How well do first-principles methods describe LiSb3O8 (P21/c)?

Volume
- experiment: 11.20 Å³/atom (diffraction)
- calculated, PET-OMat-S (machine-learned potential): 11.8 Å³/atom
- calculated, HSE06 hybrid DFT: 11.27 Å³/atom
- calculated, r2SCAN meta-GGA: 11.32 Å³/atom
- calculated, DFT (PBEsol): 11.44 Å³/atom